Q: What does MS2 give for O on the N site in tetragonal CaN2 [I4/mmm] (1 out of 16)?
A: The density of states within about 0.4 eV of the Fermi level is 0.454 states/eV per atom.

Task: estimate the r2SCAN meta-GGA result for rock salt TiC [Fm-3m].
Answer: density of states within about 0.4 eV of the Fermi level 0.136 states/eV per atom, shear modulus (Hill average) 193.5 GPa, Young's modulus (Hill average) 466.3 GPa, elastic constant C11 526.9 GPa, elastic constant C12 131.7 GPa and elastic constant C44 190.8 GPa
As measured, it has a shear modulus of 186 GPa (single crystal, 298 K, carbon-deficient, C/Ti 0.91), a Young's modulus of 460 GPa (cubic), a C11 of 513 GPa (halite, single crystal), a C12 of 113 GPa and a C44 of 178.8 GPa.

Task: estimate the r2SCAN+rVV10 result for orthorhombic TaWN2 [Pmm2].
Answer: density of states within about 0.4 eV of the Fermi level 0.381 states/eV per atom

Q: What does r2SCAN+SOC give for rhombohedral PbCdTe2 [R-3m] (remark: doubtful)?
A: The density of states within about 0.4 eV of the Fermi level is 0.102 states/eV per atom.